First-principles data

Formula  Space group  expt.  Method  Mean atomic volume [A^3/atom]
cubic perovskite O3SrTi  -  volume = 11.85 Å³/atom (diffraction)  DFT (r2SCAN)  12.0
monoclinic NbTe2  C2/m  volume = 26.20 Å³/atom (diffraction)  PET-OMAD-S (machine-learned potential)  25.4